Simulation summary

When CdZnSeTe (P3m1) is calculated with r2SCAN meta-GGA, the calculated band gap is 0.68 eV.
When InAl4PAs4 (R3m) (+1% biaxial strain in the (0001) plane) is calculated with HSE06 hybrid DFT, the calculated band gap is 1.61 eV.
When As2O3 (P31c) (at 5 GPa) is calculated with DFT-LDA, the calculated band gap is 2.47 eV. As measured, As2O3 (monoclinic, P21/c) at ambient pressure has a band gap of 4.0 eV.
We ran HSE06 hybrid DFT on TiCuIn (P63mc) (on the lattice of HfCuIn) and found that its calculated band gap is 0.00 eV.
When Lu2AlSi2 (Immm) is calculated with r2SCAN meta-GGA, the calculated band gap is 0.00 eV.
We ran WC on GeSi7 (Pmm2) and found that its calculated band gap is 0.50 eV.
We ran TASK on Sn3O4 (P2_1/c) (+3.6% biaxial strain parallel to (100), zero out-of-plane strain) and found that its calculated band gap is 3.35 eV. Experimentally, Sn3O4 (P21/c) has a band gap of 2.46 eV (powder, nanostructure, UV-vis diffuse reflectance).
We ran r2SCANh on CsLi2Sb (R-3m) and found that its calculated band gap is 1.40 eV.
When β-HfMo2O8 (C2/c) (+2% biaxial strain in the (001) plane, other dimensions held) is calculated with HSE06 hybrid DFT, the calculated band gap is 4.35 eV.
We ran WC on Ta5W (C2/m) and found that its calculated band gap is 0.00 eV.
We ran HSE06+D3(BJ) on Ag2Ga2S3Te (P3m1) (at 1 GPa) and found that its calculated band gap is 0.00 eV.
We ran HSE06 hybrid DFT on Co2Si (Fm-3m) and found that its calculated band gap is 0.00 eV. Experiment gives Co2Si (Pnma) a band gap of 0 eV (metallic, no gap).